Computed values

tetragonal InLa2Si2 in P4/mbm, No. 127 / r2SCAN+rVV10 / average surface energy of the equilibrium crystal shape: 1.07 J/m^2 / relative area of the most exposed facet family in the Wulff construction: 36 % / flatness of the crystal's equilibrium form: 1 / particle elongation (Gibbs–Wulff construction): 1.19 / Wadell sphericity of the Wulff polyhedron: 0.94 / nanoparticle formation energy (size 5 nm): -0.553 eV per atom
monoclinic BiAlB2O6 in C2, No. 5 / the study of doping limits (r2SCAN, against HSE06's band edges) / upper limit of the Fermi level under n-type doping, measured down from the CBM: 1.14 eV
CaWF6 in R-3 / r2SCAN+U / E_f: -3.29 eV per atom
trigonal ZrZnCl6 in P-31c, No. 163 / r2SCAN+rVV10 / shear modulus G: 10 GPa / Young's modulus: 24 GPa
tetragonal AlSr2O3Br in P4/nmm, No. 129 / r2SCAN meta-GGA / shear modulus G: 32 GPa / Young's modulus: 77 GPa
orthorhombic InAgSeS in I2_12_12_1, No. 24 / r2SCAN+rVV10 / calculated minimum direct band gap: 0.61 eV
alpha-Hf, spin-unpolarized / r2SCAN+rVV10 / crystallographic density Dx: 13.42 g cm⁻³ / E_coh: 6.69 eV per atom / density of states at the Fermi level: 0.615 per eV per atom [measured: Hf (P63/mmc): cohesive energy 619.4 kJ/mol, or 6.42 eV per atom; Hf (hcp, P63/mmc): density 13.36 g/cm³]
orthorhombic Ba2GeSe4 in Pnma, No. 62 / r2SCAN+rVV10 / calculated energy gap: 1.73 eV
monoclinic Ti8CN2 in C2/m, No. 12, (0 0 1) surface plane / r2SCAN meta-GGA / WF: 4.22 eV
tetragonal Be2Mo2Ta in P4/mbm, No. 127 / r2SCAN meta-GGA / shear modulus G: 158 GPa / Young's modulus: 384 GPa
monoclinic RhY2Si2 in C2/m, No. 12 / r2SCAN meta-GGA / crystallographic density Dx: 5.70 g cm⁻³ / energy relative to the most stable decomposition products: -4 meV per atom / E_coh: 5.64 eV per atom / density of states at the Fermi level: 0.40 per eV per atom
Ca3PbS4 in Pm-3m / r2SCAN+rVV10 / crystallographic density Dx: 3.96 g cm⁻³ / energy relative to the most stable decomposition products: 19 meV per atom / E_coh: 4.76 eV per atom
orthorhombic AlTa3 in Cmcm, No. 63, (1 1 0) surface plane / r2SCAN meta-GGA / r2SCAN molecular adsorption energy of NH3: -1.41 eV
monoclinic Zr4N3 in C2/m, No. 12, interstitial Be atom (Be_{i}) / r2SCAN meta-GGA / Be–host binding energy for a single guest atom: -1.12 eV / relaxation volume of one Be interstitial: 8.3 Å³ / change in total magnetic moment of the cell on adding one Be atom: 0.00 μ_B
orthorhombic ZnNiSc in Cmcm, No. 63, (0 2 1) surface plane, spin-unpolarized / r2SCAN+rVV10 / γ_surf: 1.85 J/m^2
monoclinic Zn12Mg4Te15Se in Cm, No. 8 / HSEsol / volume per atom: 28.8 Å³/atom
rhombohedral CrMn3S6 in R-3, No. 148 / r2SCAN meta-GGA / maximum local moment m_max: 4.01 μ_B / magnetization: 0.96 T / abs(P(EF)): 100 % / FM stabilisation energy against the most favourable competing order: 5 meV per magnetic atom
PbTb2Te4 in Pnma / r2SCAN+rVV10 / E_f: -1.30 eV per atom
orthorhombic CdHg2SeS2 in Cmc2_1, No. 36, (1 0 0) surface plane / r2SCAN+rVV10 / E_vac − E_VBM: 5.42 eV
LaSb3O9 in Cmcm / r2SCAN+rVV10 / volume per atom: 13.2 Å³/atom [measured: LaSb3O9 (P21/m): volume 13.25 Å³/atom (293 K, diffraction)]
hexagonal Mg15Li in P-6m2, No. 187 / r2SCAN meta-GGA / particle elongation (Gibbs–Wulff construction): 1 / flatness of the crystal's equilibrium form: 1.02 / relative area of the most exposed facet family in the Wulff construction: 44 % / average surface energy of the equilibrium crystal shape: 0.69 J/m^2 / nanoparticle formation energy (size 5 nm): 0.116 eV per atom / Wadell sphericity of the Wulff polyhedron: 0.93
RhCd2 in P4/mmm / r2SCAN+rVV10 / crystallographic density Dx: 8.90 g cm⁻³ / energy relative to the most stable decomposition products: 22 meV per atom / E_coh: 2.99 eV per atom / density of states at the Fermi level: 0.30 per eV per atom
cubic HfSr16Ge15O48 in Fm-3m, No. 225 / r2SCANh / calculated energy gap: 2.40 eV
AlLuO3 perovskite / r2SCAN meta-GGA / particle elongation (Gibbs–Wulff construction): 1.05 / flatness of the crystal's equilibrium form: 1.06 / average surface energy of the equilibrium crystal shape: 1.774 J/m^2 / nanoparticle formation energy (size 5 nm): -3.465 eV per atom
monoclinic NbBi7Lu8O32 in C2, No. 5 / r2SCANh / crystallographic density Dx: 9.68 g cm⁻³ / energy relative to the most stable decomposition products: 4 meV per atom
hexagonal Ca3AsP2 in P-62m, No. 189 / DD-r2SCANH with spin-orbit coupling / calculated energy gap: 1.10 eV
rhombohedral Pd2RbTe3 in R-3m, No. 166 / r2SCAN meta-GGA / shear modulus G: 11 GPa / Young's modulus: 29 GPa
Re7B3 in P63mc, (0001) surface / r2SCAN meta-GGA (remark: on the Re side of (0001), nearest to Re) / CH4 dissociated-state energy with the fragments next to each other (r2SCAN meta-GGA): -1.33 eV
hexagonal Al3V12C8 in P6_3/mcm, No. 193 / r2SCAN meta-GGA / B0: 212 GPa
cubic Hf4N in Pm-3m, No. 221 / r2SCAN, with faces that a learned potential relaxed and DFT didn't / formation energy of a 5 nm nanoparticle from MLIP-relaxed slabs (no DFT relaxation): -0.451 eV per atom
monoclinic Nb15MgC8 in Cm, No. 8, spin-unpolarized / r2SCAN meta-GGA / volume per atom: 14.1 Å³/atom
Zr3Zn2O in P4132 / r2SCAN meta-GGA / particle elongation (Gibbs–Wulff construction): 1 / flatness of the crystal's equilibrium form: 1 / relative area of the most exposed facet family in the Wulff construction: 40 % / average surface energy of the equilibrium crystal shape: 1.686 J/m^2 / nanoparticle formation energy (size 5 nm): -0.924 eV per atom / Wadell sphericity of the Wulff polyhedron: 0.99